First-principles data

AgBaScTe<sub>3</sub> in #63; PET-MAD-S 1.6 (machine-learned potential); bulk modulus 40 GPa
CaClNSr in #160; PBEsol; formation energy from the elements -1.58 eV per atom
AgRhS<sub>2</sub> in #156; SOGGA; conduction-band effective mass 0.30 mₑ
LiMgNaSe<sub>2</sub> in #156; vdW-DF2; mean atomic volume 24.0 Å³/atom
Cr<sub>2</sub>Pt in #227; PET-OMat-S (machine-learned potential); bulk modulus 220 GPa
MnPt in #51; PBEsol (remark: not the ground state); density 14.31 g/cm^3; average nearest-neighbor distance 2.662 Å; unit-cell parameter a 4.464 Å; b-axis lattice constant 2.888 Å; c-axis length 4.499 Å; mean distance between the manganese site and the 12 closest atoms 2.765 Å
N<sub>3</sub>YZr<sub>2</sub> in #164; r2SCAN; bulk modulus 230 GPa
BrF<sub>3</sub>PdRbTl in #6; HSE06; theoretical E<sub>g</sub>^dir 2.945 eV
zinc blende CdTe; rMS-RPBEl; mean atomic volume 35.8 Å³/atom; vs measured: volume = 34.01 Å³/atom (diffraction)
AgAu<sub>5</sub> in #123; r2SCAN (remark: doubtful); N(E) within ~0.2 eV of E<sub>F</sub> 0.240 states/eV per atom
AtNaO<sub>3</sub> in #161; PBEsol; mean atomic volume 14.7 Å³/atom
MgSe<sub>3</sub>Zn<sub>2</sub> in #115; r2SCAN+D3(BJ); mean atomic volume 23.5 Å³/atom